Computed values

Ag6MgS4 in P42/nmc by r2SCAN meta-GGA -> ΔHf -0.36 eV/atom
Bi24V2O41 in No. 16 by r2SCAN meta-GGA -> ΔHf -1.45 eV/atom
CuAlOSe in No. 129 by HSE06 hybrid DFT -> ΔHf -1.20 eV/atom
wurtzite GaAs in P63mc by r2SCAN meta-GGA -> ΔHf -0.44 eV/atom; vs expt.: GaAs (F-43m): formation enthalpy -17 kcal/mol (298 K)
Nb2W5 in No. 166 by r2SCAN meta-GGA -> ΔHf -0.05 eV/atom
BaLa2Te3 in No. 164 by r2SCAN+rVV10 -> ΔHf -1.92 eV/atom
W17O47 in No. 10 by r2SCAN+U+rVV10 -> ΔHf -2.18 eV/atom
Cu2InBSe4 in I-4 by r2SCAN meta-GGA -> ΔHf -0.34 eV/atom
La2AgN in No. 63 by r2SCANh -> ΔHf -0.88 eV/atom
Li2SnS3 in No. 15 by r2SCAN+rVV10 -> ΔHf -1.07 eV/atom
CaZnF4 in I41/a by PBE0 -> ΔHf -3.29 eV/atom
Hf5Ge2Si2 in No. 62 by r2SCAN meta-GGA -> ΔHf -0.82 eV/atom
Ga4SnSb2Se in No. 82 by r2SCAN+rVV10 -> ΔHf -0.21 eV/atom
Co5Ru11 in No. 123 by r2SCAN meta-GGA -> ΔHf 0.24 eV/atom
Be2GeSiN4 in No. 7 by r2SCAN+rVV10 -> ΔHf -1.13 eV/atom
SrCu4As2 in No. 166 by r2SCAN meta-GGA -> ΔHf -0.41 eV/atom
Ti2N in No. 164, no spin by r2SCAN+rVV10 -> ΔHf -1.48 eV/atom; vs expt.: Ti2N (P42/mnm): formation enthalpy -397.4 kJ/mol (handbook value quoted as experimental)
IrAl31Sb8As24 in No. 8, no spin by r2SCAN+rVV10 -> ΔHf -0.44 eV/atom
zircon-type ScVO4 in No. 141 by r2SCAN+rVV10 -> ΔHf -3.18 eV/atom
Co4GaGe3 in No. 146, no spin by r2SCAN meta-GGA -> ΔHf -0.05 eV/atom
Bi3SbSe3 in P21/m by r2SCAN+rVV10 -> ΔHf -0.24 eV/atom
ScTiO in No. 129, no spin by r2SCAN meta-GGA -> ΔHf -2.10 eV/atom
Pb2TeO5 in No. 15 by r2SCAN meta-GGA -> ΔHf -1.27 eV/atom
Ba3Te4O11 in No. 2 by r2SCAN+rVV10 -> ΔHf -2.00 eV/atom
Y3MgZn4 in No. 123 by r2SCAN+rVV10 -> ΔHf -0.31 eV/atom
LaAg in No. 62 by r2SCAN meta-GGA -> ΔHf -0.27 eV/atom
Sc4Se3S in No. 65 by r2SCAN meta-GGA -> ΔHf -1.89 eV/atom
CaHo2Te2Se2 in No. 10 by r2SCAN+rVV10 -> ΔHf -1.96 eV/atom
CaNi4P3 in No. 123 by r2SCAN meta-GGA -> ΔHf -0.76 eV/atom
YHf2In4 in No. 139 by r2SCAN+rVV10 -> ΔHf -0.40 eV/atom
La2Ni2In in Pbam by r2SCAN+rVV10 -> ΔHf -0.44 eV/atom
Gd3CdO in No. 221 by r2SCAN meta-GGA -> ΔHf -1.37 eV/atom